[PET-OMat-S+D3(BJ) (machine-learned potential)] Ba2SH2 [I4/mmm]: highest Γ-point phonon frequency of the simulation cell = 920.9 1/cm
[MS2] KLaSe2 [R-3m]: computed E_gap = 2.53 eV
[hybrid DFT (HSE06)] orthorhombic Sr2PbO4 (strontium orthoplumbate) [Pbam]: computed E_gap = 2.76 eV [expt.: optical gap = 1.75 eV (roughly, at room temperature, by diffuse reflectance, on a powder)]
[DFT-PBEsol] orthorhombic lutetium indium oxide (LuInO3) [Imma]: V/N = 13.1 Å^3/atom
[DFT-PBEsol] monoclinic In6P4SbAs [Cm], +3% biaxial strain in the (010) plane: E_strained − E_unstrained = 16.85 meV atom⁻¹, mean in-plane stress (negative in compression) = 3.190 GPa
[DFT-PBEsol] orthorhombic Mn2Fe3 intermetallic [Fmmm], at 3 GPa: magnetization M = 1.56 μB per atom
[DFT (r2SCAN)] SrPd [R-3m], on the lattice of SrCu: electronic density of states near the Fermi level (within about 0.2 eV) = 0.626 states/eV per atom, Fermi-surface average of v_F = 3.008 10⁵ m/s
[DFT-PBEsol] Na2AgI3 [Immm]: Debye temperature from elastic constants = 152.1 K
[HSE06+BSE] trigonal rubidium silver selenide (RbAg3Se2) [P-3m1], on the lattice of CsAg3Se2: E_B of the lowest-lying direct exciton = 0.422 eV, lowest bright exciton energy = 2.548 eV
[r²SCAN+D3(BJ)] monoclinic gallium selenide (Ga2Se5) [C2/m]: lattice parameter along the a axis = 12.47 angstrom, b-axis lattice constant = 3.781 angstrom, c = 9.121 angstrom, crystallographic density D_x = 5.087 g/cm3, mean distance to the closest neighbouring atom = 2.420 angstrom, interaxial angle β in the conventional cell = 125.8 degrees
[hybrid DFT (HSE06)] monoclinic barium palladium platinum phosphide (Ba8PdPtP2) [C2/m]: transverse wave speed c_T in a polycrystalline solid = 1.111 km s⁻¹, Debye temperature from elastic constants = 101.3 K
[PBEsol+DMFT] monoclinic LuSc3Ti2Co6 intermetallic [Cm]: long-time d-shell moment in the paramagnet (maximum over sites) = 0.311 μB, max. d-shell μ_inst = 1.608 μB, effective mass enhancement = 1.519
[RPA@r²SCAN] monoclinic Li3H3N2 [Pm]: ΔE_f = -0.50 eV/atom
[CHGNet 0.3.0 (machine-learned potential)] orthorhombic cadmium vanadium aluminum oxide (CdVAlO4) [Imma]: Debye temperature from elastic constants = 392.5 K
[DFT (r2SCAN)] InAl2N3 [Imm2], +1% biaxial strain in the (010) plane: E_strained − E_unstrained = 2.697 meV atom⁻¹, mean in-plane stress (negative in compression) = 3.815 GPa
[DFT (r2SCAN)] rhombohedral In2Al2PAs3 [R3m], +2.25% shear strain between [1-100] and [11-20]: softest optical mode frequency at q = 0 (negative if unstable) = 44.57 1/cm
[MS-PBEl] tetragonal NbV2 intermetallic [I41/amd]: electronic density of states near the Fermi level (within about 0.4 eV) = 1.266 states/eV per atom
[hybrid DFT (HSE06)] rhombohedral Pb4Mg3Se2Te5 [R3m]: V/N = 38.3 Å^3/atom
[DFT-PBEsol] tetragonal Cu3ZnAl2 intermetallic [P4/mmm]: bulk modulus K = 133 GPa
[DFT-PBEsol] trigonal lead cadmium tin sulfide (PbCdSnS3) [P3m1], +1.5% biaxial strain in the (0001) plane, other dimensions held: softest optical mode frequency at q = 0 (negative if unstable) = 49.54 1/cm
[HISS] tetragonal Li6S2Se [I4/mmm]: computed E_gap = 4.45 eV
[r²SCAN+SOC] orthorhombic titanium tungsten boride (TiWB) [Cmcm]: V/N = 12.3 Å^3/atom
[MACE-MPA-0 (machine-learned potential)] rhombohedral hafnium gallium nitride (Hf2GaN) [R3m]: ΔE_f = -1.13 eV/atom
[r²SCAN+D3(BJ)-ATM] hexagonal YAlGa intermetallic [P-6m2]: ΔE_f = -0.67 eV/atom